First-principles data

Compound & Symmetry & Case & Method & Remark & Result & experiment \\
\hline
ZrHfO$_4$ & No. 59 & applied [010]–[100] shear of +0.75% & PBEsol & - & strain energy per atom 0.336 meV/atom; shear stress τ 1.304 GPa & - \\
TaNO & No. 109 & - & PBEsol & without LO-TO splitting & ω$_{max}$(Γ) 782 cm^-1 & TaNO (P21/c): highest zone-centre phonon = 835 cm⁻¹ (powder, Raman at ambient conditions) \\
InTe & C2/m & - & optB88-vdW & - & calculated band-gap energy 0.39 eV & InTe (I4/mcm): band gap = 0.22 eV (polycrystal, optical absorption) \\
Ga$_2$AgAu$_2$La & No. 164 & - & MACE-MPA-0 (machine-learned potential) & - & elastic stiffness constant C$_{44}$ 22.21 GPa; Poisson's ratio from the Hill-averaged bulk and shear moduli 0.353; polycrystalline P-wave velocity 3.332 km/s; aggregate shear-wave velocity V$_S$ 1.586 km/s; Debye temperature from elastic wave velocities 192.8 K & - \\
Zn$_3$CdS$_2$Te$_2$ & No. 6 & - & AM05+U & - & volume per atom 24.5 Å³ per atom & - \\
Sc$_4$As$_3$S & No. 65 & - & r2SCAN+SOC & - & formation enthalpy -1.78 eV/atom & - \\
MnPd2In & Fm-3m & at 10 GPa & LDA (VWN) & - & DOS near E$_F$ (about ±0.2 eV) 0.489 states/eV per atom; Fermi velocity averaged over the Fermi surface 6.535 10⁵ m/s; spin polarisation in the vicinity of the Fermi level -24.45 %; highest spin magnetic moment among all atomic sites 3.761 μB & MnPd2In (Fm-3m) at ambient pressure: ordered moment = 4.3 μB (powder, for Mn, neutron diffraction) \\
ZnTeO$_4$ & No. 13 & +3.6% isotropic strain within the (010) plane & HSE06 & - & volume per atom 11.7 Å³ per atom & - \\
L12 Ni$_3$Ge & - & -4.5% isotropic strain within the (111) plane & rVV10 & without LO-TO splitting & ω$_{max}$(Γ) 346 cm^-1 & - \\
InS & No. 58 & - & r²SCAN & - & calculated direct band gap 2.113 eV & smallest direct gap = 2.44 eV (single crystal, 300 K, optical measurements) \\
SnInCu & No. 131 & - & HISS+SOC & - & DOS near E$_F$ (about ±0.4 eV) 0.276 states/eV per atom & - \\
CuRuTa & No. 107 & - & HSE06 & doubtful: it includes the strain energy of another functional's geometry & formation enthalpy -0.28 eV/atom & - \\
Ga$_2$AlInP$_4$ & No. 38 & - & HSE06 & - & calculated band-gap energy 1.88 eV & - \\
MoTiSi & No. 46 & - & TPSS & - & calculated band-gap energy 0.00 eV & - \\
Zn$_6$S$_5$Se & No. 12 & - & PET-MAD-S 1.6 (machine-learned potential) & - & lowest q = 0 optical phonon frequency ν$_{opt}$ (minus sign if imaginary) -66.60 cm^-1 & - \\
SnGe$_5$N$_8$ & No. 216 & +0.8% isotropic strain within the (001) plane & r²SCAN & - & strain energy per atom 1.433 meV/atom; mean in-plane stress (negative in compression) 2.711 GPa & - \\